Simulation summary

- InPS4 [I-4]: r2SCAN volume 25.0 Å³/atom; vs experimental value: volume 23.87 Å³/atom (diffraction)
- tetragonal In₂SbTi₅ [I4/mmm, no. 139]: r²SCAN+rVV10 volume 18.1 Å³/atom
- rock-salt SnSe [Fm-3m]: r2SCAN net magnetic moment 0.00 μB/atom
- Pr2Mo4O15 [P-1]: HSE06 (remark: 4f levels left out) calculated band gap 4.41 eV
- orthorhombic BaIn₄Se₇ [Pmn2₁, no. 31]: HSE06 calculated band gap 2.21 eV
- orthorhombic CoNbV [Amm2, no. 38]: PBEsol net magnetic moment 0.00 μB/atom
- orthorhombic CuSeY₂ [Cmcm, no. 63]: r2SCAN formation energy -1.14 eV/atom
- monoclinic BCuSSe [Cc, no. 9]: r2SCAN net magnetic moment 0.00 μB/atom
- TiCrAs [P-62m], compare: mixture: RPBE band gap in RPBE 0.00 eV
- rhombohedral HgSTeZn [R3m, no. 160]: HSE06 calculated least direct gap 0.60 eV
- hexagonal CaGaGe₅Mn₆ [P6̄m2, no. 187]: r2SCAN formation energy -0.24 eV/atom
- Ruddlesden-Popper Sr2TiO4 [I4/mmm]: AFQMC on the volume (with the RPA's size correction) bulk modulus by AFQMC 132.4 GPa, volume by AFQMC 13.54 Å³ per atom, correction by AFQMC to the volume -0.4 %; vs experimental value: volume 13.58 Å³/atom (diffraction)
- Hf2ZnB2 [Cmmm]: r2SCAN volume 13.0 Å³/atom
- tetragonal Cs₂F₅V [P4/mmm, no. 123]: r²SCANh largest atomic moment 1.52 μB, magnetisation 0.00 T, lead of parallel spins over the best other order -10 meV per magnetic atom
- SrAgSF [P4/nmm]: r2SCAN shear modulus 32 GPa, Young's modulus 82 GPa
- rhombohedral HfTe₄Tl₄ [R3̄, no. 148]: r²SCAN+rVV10 formation energy -0.57 eV/atom